Computed values

DFT-r2SCAN gives Zr2IrCo (Cmcm) a cell length a of 3.339 Å, a b lattice parameter of 19.62 Å, a c of 4.250 Å, a mass density of 10.34 g/cm^3, an average distance from each atom to its closest neighbor of 2.715 Å and an average nearest-neighbor distance around Ir (CN = 11) of 2.906 Å.
DFT-PBEsol predicts that Cu3Al4 (R-3m, no. 166) has a bulk modulus B0 of 114 GPa.
DFT-r2SCAN gives SrAg2Te2 (001) (C2/c, no. 15) (13.5 Å film) an E_vac − E_CBM of 3.44 eV.
BEEF-vdW gives the (010) surface of Mg3SSe2 (Immm) (10.7 Å film) an E_vac − E_VBM of 5.44 eV.
DFT (LDA) predicts that B8 AlP (11-20) (5.4 Å film) has a surface energy σ of 1.28 J m⁻².
AM05+U+SOC gives Co(Zn) in zincblende ZnS (25% Co) a calculated largest energy gap near the Fermi level of 1.936 eV and a calculated ε(lowest unoccupied) − ε(highest occupied) of 1.936 eV. When undoped ZnS (F-43m) is measured, the band gap is 3.7 eV (295 K, optical transmission).
DFT-PBEsol gives Ba(Sr) (next to 4 Ag and 3 Ga) in Sr2AgGa (Amm2, no. 38) (1 in 12) a DOS within ~0.4 eV of EF of 0.804 states/eV per atom.
DFT (LDA) predicts that NaRhF6 (001) (Fm-3m, no. 225) (8.3 Å film) has a DOS within ~0.2 eV of EF of 0.961 states/eV per atom, a spin polarization around the Fermi energy of -99.92 % and a largest on-site spin moment of 1.115 μ_B.
DFT-r2SCAN gives the (110) surface of Nb5Pd4As4 (I4/m) (14.8 Å film) an E_vac − EF of 4.13 eV.
DFT-PBEsol gives Cr2Co (I4/mmm, no. 139) a DOS within ~0.2 eV of EF of 0.737 states/eV per atom, a ⟨vF⟩ of 3.459 10⁵ m/s, an elastic tensor component C11 of 561.9 GPa, an elastic tensor component C12 of 87.55 GPa, an elastic tensor component C13 of 193.7 GPa and an elastic tensor component C33 of 466.7 GPa.
DFT-r2SCAN predicts that CaMgIn (100) (Pnma, no. 62) (7.7 Å film) has an average distance from each atom to its closest neighbor of 2.988 Å, a vertical distance between the film's topmost and bottommost nuclei of 5.955 Å and a smallest interatomic separation of 2.850 Å.
DFT (LDA) predicts that Sc6Se2S3 (C2/m) (remark: doubtful: it includes the strain energy of another functional's geometry) has a heat of formation of -1.85 eV atom⁻¹.
DFT-PBEsol predicts that the (10-10) surface of LaAgAl4Ge2 (R-3m) (6.1 Å film) has an E_vac − EF of 3.94 eV.
PET-OMat-S (machine-learned potential) gives Hf6AlAs2 (P-62m) a mean atomic volume of 19.7 Å3/atom.
HSEsol predicts that ZrNiGe (10-10) (P63mc, no. 186) (7.1 Å film) has an E_vac − EF of 4.71 eV.
DFT-PBEsol gives eta-AuSn4 (100) (Ccce, no. 68) (13.1 Å film) an E_vac − EF of 4.29 eV.
r²SCAN+rVV10+SOC predicts that Ca2PbBr6 (C2/m, no. 12) (remark: doubtful) has a directionally averaged hole effective mass (harmonic mean) of 1.746 mₑ.
DFT-PBEsol gives V(Au)[0] in K3AuSe2 (R-3c, no. 167) (24-atom cell) (remark: doubtful: two programs disagree under PBEsol) a largest on-site spin moment of 0.374 μ_B.
DFT (LDA) gives V(Y)[0] in Mg3Y3PtGa2 (P31m, no. 157) (27-atom cell, from the pure elements) (remark: doubtful: it includes the strain energy of another functional's geometry) a defect formation enthalpy ΔHf of 3.66 eV.
rMS-RPBEl gives In2Al3O8 (C2/m, no. 12) a DOS within ~0.4 eV of EF of 0.538 states/eV per atom.
DFT-r2SCAN predicts that LiFePb2O6 (R3, no. 146) has an average nearest-neighbor distance around Pb (CN = 6) of 2.263 Å.
DFT-PBEsol predicts that Mo(Ta) (3-fold site) in Ta3AlC2 MAX phase (1 in 24) has a DOS within ~0.4 eV of EF of 0.220 states/eV per atom.
DFT-HSE06 gives PbTe2 (001) (Pa-3, no. 205) (15.3 Å film) an E_vac − E_VBM of 4.61 eV.
SevenNet-0 (machine-learned potential) gives Ba3SiGe2O9 (R-3m, no. 166) a bulk modulus B0 of 114 GPa.
r²SCAN+D3(BJ) gives V(I)[0] in Sr2PtI (P21/m, no. 11) (32-atom cell) a DOS within ~0.4 eV of EF of 0.428 states/eV per atom.
DFT-r2SCAN gives Ba2CdP2 (100) (Cmc21, no. 36) (8.9 Å film) an average distance from each atom to its closest neighbor of 2.774 Å, a vertical distance between the film's topmost and bottommost nuclei of 6.902 Å and a smallest interatomic separation of 2.529 Å.
DFT-HSE06 predicts that Si(In) (site 3 of 3) in In4Ga3AlN8 (Cmm2, no. 35) (1 in 8) (remark: doubtful: it includes the strain energy of another functional's geometry) has a ΔE_sub of -1.49 eV.
PBEsol+SOC predicts that La2CeIn2 (Immm, no. 71) has a magnetic moment of 0.14 μB per atom.
DFT-HSE06 predicts that HfTi2Fe3Ir3Ga3 (Imm2) has a calculated band gap of 1.24 eV.
EAM (force field) gives PdNiAu6 (I4/mmm, no. 139) a polycrystalline shear modulus in the Voigt-Reuss-Hill approximation of 33.76 GPa, a Young's modulus (Voigt–Reuss–Hill average) of 94.94 GPa, an elastic tensor component C11 of 195.2 GPa, an elastic tensor component C12 of 156.4 GPa, an elastic tensor component C13 of 156.4 GPa and an elastic tensor component C33 of 188.6 GPa.
PET-OMat-S (machine-learned potential) gives ordered SrAl0.75In0.25 (Pm, no. 6) a bulk modulus B0 of 21 GPa.
DFT-HSE06 predicts that SrMnSb2 (P4/nmm) (remark: not the ground state) has a magnetic moment of 1.19 μB per atom.